Simulation summary

Compound	Space group	Case	Theory	Result	observed
Pd2Au2Al	I4/mmm	(001) surface, 9.0 Å film	mBEEF	work function 5.1 eV	-
monoclinic Cu2SiS3	Cm	Cl replacing S (ClS) (next to 3 Cu and 1 Si), 1 in every 18 substituted	DD-r2SCANH	calculated width of the largest electronic gap close to E_F 1.368 eV; calculated HOMO-LUMO gap 1.368 eV; net spin magnetisation per cell 1 Bohr magnetons; highest spin magnetic moment among all atomic sites 0.188 Bohr magnetons	undoped Cu2SiS3 (Cc): band gap = 2.56 eV (powder)
triclinic IrTe2	-	-	HSEsol	density of states N(E) averaged over approximately E_F ± 0.4 eV 0.312 states/eV per atom	-
Zr5Te2S2	C2/m	-	PET-OMat-S (machine-learned potential)	average volume per atom 23 Å^3/atom	-